Simulation summary

low cristobalite (silica), neutral Si vacancy defect (v_{Si}), supercell size: 24 atoms, chemical potential limit: Si-rich | SevenNet-l3i5 (machine-learned potential) | defect formation energy 15.84 eV
chromium monotelluride (space group No. 225), Fe-for-Cr substitution (Fe_{Cr}), substituted fraction x = 1/16 | vdW-DF-C09 (remark: doubtful: it includes the strain energy of another functional's geometry) | substitution energy 0.91 eV
rock-salt gallium nitride | PBEsol | lattice constant a 4.221 Å | density 7.397 g/cm³ | mean distance to the nearest neighbour 2.110 Å | mean distance from Ga to its 6 nearest neighbours 2.110 Å [experiment: GaN (wurtzite, P63mc): density = 6.15 g/cm³ (300 K)]
In2CS (space group No. 160), neutral In vacancy defect (v_{In}) (4-fold site), supercell of 28 atoms | PBEsol | largest shift of a host atom 0.370 Å
cubic indium phosphide (space group No. 216), (110) surface, 4.2 Å thick film | PBEsol | electron affinity 3.70 eV [experiment: electron affinity = 4.4 eV ((110) face, derived from the photoelectric threshold)]
zinc silicate (space group No. 55) | SevenNet-0 (machine-learned potential) | shear modulus (Hill average) 53.33 GPa | Young's modulus (Hill average) 143.3 GPa
Co2PtNiAl4 (space group Amm2) | WC | density of states within about 0.4 eV of the Fermi level 0.543 states/eV per atom | spin polarisation near the Fermi level -7.82 % | largest spin moment on one atom 0.645 μB
CsRbTeSe4 (space group Cm) | SevenNet-0 (machine-learned potential) (remark: doubtful: it relaxed to a cell whose proportions differ from the given one's by over 8%) | shear modulus (Hill average) 3.89 GPa | Young's modulus (Hill average) 10.32 GPa | highest zone-centre vibration of the computed cell 217.3 cm⁻¹ | Poisson's ratio (Hill average) 0.325 | longitudinal speed of sound in a polycrystal 1.886 km/s | transverse speed of sound in a polycrystal 0.960 km/s
SnSi7 (space group Cm) | PBEsol | lattice constant a 13.06 Å | lattice constant b 3.937 Å | lattice constant c 6.829 Å | β of the conventional cell 99.93 °
ε-molybdenum trioxide, 2D sheet, 1L | r2SCAN | electron affinity 6.89 eV [experiment: MoO3 (Pnma): electron affinity = 6.4 eV]
InTl2LiF6 (space group No. 225) | PBE0 | calculated widest gap near the Fermi level 5.933 eV | calculated gap between filled and empty levels 5.933 eV
CdPbSe2 (space group No. 31), (100) surface, 8.1 Å thick film | PBE+D3(BJ) | ionization potential 5.18 eV
CdBaO2 (space group No. 123) | MACE-MPA-0 (machine-learned potential) | shear modulus (Hill average) 34.68 GPa | Young's modulus (Hill average) 90.33 GPa | energy of mixing from BaO and CdO in the Fm-3m structure 173.7 meV/atom | Poisson's ratio (Hill average) 0.302 | longitudinal speed of sound in a polycrystal 4.340 km/s | transverse speed of sound in a polycrystal 2.310 km/s
ordered In0.25Ga0.75Te0.5Se0.5 (space group No. 156) | LDA | calculated gap between filled and empty levels 0.140 eV
Al10MoNb (space group No. 149), neutral Nb-on-Al antisite (Nb_{Al}) (site 1 of 5), supercell of 36 atoms | r2SCAN | mean outward shift of the defect site's first shell of neighbours 0.021 Å | largest shift of a host atom 0.096 Å
Ta3NbP4 (space group C2) | PBE (remark: doubtful: it includes the strain energy of another functional's geometry) | energy of mixing from NbP and TaP in the I41md structure -1.047 meV/atom
WTiHf2Si8 (space group No. 21), neutral Si vacancy defect (v_{Si}) (next to 2 Hf, 9 Si, 2 Ti and 1 W), 24-site supercell, all Δμ = 0 relative to the elemental phases | PET-OMAD-S (machine-learned potential) | defect formation energy 1.80 eV
PtTe (space group No. 166), P-for-Te substitution (P_{Te}), 1-in-14 doping, with +1% equibiaxial strain parallel to (0001) | PW91 (remark: doubtful: it includes the strain energy of another functional's geometry) | substitution energy 0.00 eV
corundum-type Ti2O3 (space group R-3c) | PW91 (remark: doubtful) | density of states within about 0.4 eV of the Fermi level 0.500 states/eV per atom
ordered Al0.5In0.25Ga0.25Te (space group No. 23) | PBE | calculated band gap 0.00 eV
AlGa2P3 (space group No. 119) | PET-OMAD-S+D3(BJ) (machine-learned potential) | volume 19.7 Å³ per atom
Pd4Se (space group No. 114), (001) surface, 8.5 Å thick film | r2SCAN | calculated band gap 0.00 eV [experiment: bulk Pd4Se (P-421c): band gap = 0 eV (a metal, no gap)]
ordered Li2Se0.75S0.25 (space group No. 221) | WC | mean electron mass 0.37 electron masses
copper (space group No. 225), (111) surface, 16.4 Å thick film | BLYP | density of states within about 0.2 eV of the Fermi level 0.303 states/eV per atom